Bi2 In3 Sb1 Te9 [Cm] by rVV10 → calculated energy gap 0.0 eV
Lu2BiO2, (101) film, about 7 Å thick (on the ordered crystal's own axes), with La for the outermost Lu by HSE06 → calculated energy gap 0.0 eV
InMnF3 [Ama2] by HSEsol (remark: not the ground state) → calculated energy gap 3.1 eV
ErPt [Pnma] by TASK → calculated energy gap 0.0 eV
Bi2 Mg1 Sr2 [Cmc2_1], (110) surface plane, film thickness 18.8 Å by HSE06 → calculated energy gap 0.8 eV
WSeS [Cm] by B3PW91 → calculated energy gap 2.0 eV; vs experiment: WSeS (P3m1): optical gap = 1.9 eV (film, 1 layer, 0 K, photoluminescence)
Ca2 Li1 N1 Te1 [C2/m] by HSE12s → calculated energy gap 1.4 eV
S1 Se1 Sn1 [P2/m], nanosheet, 2-layer stack by LDA → calculated energy gap 0.8 eV; vs experiment: S1 Se1 Sn1 (alloy, P-3m1): band gap = 1.59 eV (nanostructure, diffuse reflectance)
BeZnS2 [Cm] by evGW0@r²SCAN → calculated energy gap 4.3 eV
Hf1 N5 Zr5 [C2/m], (100) surface plane, film thickness 14.5 Å by HSE06 → calculated energy gap 0.0 eV
C4 Mg3 N8 Zn1 [R-3m] by DSH → calculated energy gap 5.4 eV
I1 O5 Sr2 [C2], (100) surface plane, film thickness 4.5 Å by vdW-DF-cx → calculated energy gap 0.0 eV
Ag2 Ba4 N1 [P2_1/m] by HSE06 → calculated energy gap 0.0 eV
Ga2 In2 Se5 Te1 [Cm] by r²SCAN+D4 → calculated energy gap 0.6 eV
Al5 Fe4 Ni1 [P4/mmm], (110) surface plane, film thickness 6.1 Å by HSE06 → calculated energy gap 0.0 eV
Ba2 O1 P2 Sr2 [I4/mmm], (100) surface plane, film thickness 4.8 Å by sX-LDA → calculated energy gap 0.8 eV
Hf5 Sb2 Sn1 [I4/mcm], (101) surface plane, film thickness 10.0 Å by HSE06 → calculated energy gap 0.0 eV
Y4SiSe3 [I4/mmm], (100) surface, 11.4 Å film by SG4 → calculated energy gap 0.0 eV
SbPS [P1] by HSE06+D3 → calculated energy gap 1.7 eV
Al2 In1 N3 [Cc], (010) surface plane, film thickness 9.7 Å by HSE06 → calculated energy gap 2.5 eV
Ba2HoTaO6 [Fm-3m] by HSE06 → calculated energy gap 5.0 eV
Mg4 O2 S3 Se1 Te2 Zn4 [Pmm2] by HSE06 (remark: doubtful) → calculated energy gap 0.2 eV
C5 Mo2 Si3 [Imm2], (010) surface plane, film thickness 15.3 Å by HSE12s → calculated energy gap 0.0 eV
Ga1 Sb1 Se2 Te1 [Pm] by LDA → calculated energy gap 0.5 eV